Calculated properties

1. SnHfMg2O6 (P4/mmm, no. 123): HSE06@PBE calculated minimum vertical band gap 2.699 eV
2. hcp Sc (P63/mmc, no. 194): PBEsol elastic tensor component C33 106.1 GPa, elastic tensor component C44 32.36 GPa, νH 0.250, polycrystalline longitudinal sound velocity 5.720 km s⁻¹, polycrystalline transverse sound velocity 3.302 km s⁻¹, ΘD (elastic) 380.3 K [lab value: C33 107 GPa (hcp, 300 K), C44 27.5 GPa (single crystal, 300 K), Poisson's ratio 0.28 (α), longitudinal speed of sound 5.57 km/s, transverse speed of sound 3.07 km/s (polycrystal, transducer transit time), Debye temperature 360 K (compiled low-temperature limit)]
3. SnTi2 (P63/mmc, no. 194), 5 GPa: PBEsol (remark: doubtful) density of states within about 0.2 eV of the Fermi energy 0.511 states/eV per atom
4. NaCl-type GdN: PBEsol density of states within about 0.2 eV of the Fermi energy 0.058 states/eV per atom, electron spin polarization in an energy window around EF 72.44 %, highest spin moment of any atom 6.810 Bohr magnetons [lab value: GdN (Fm-3m): ordered moment 7 μB (film, 79.4 nm, for Gd, SQUID saturation magnetisation)]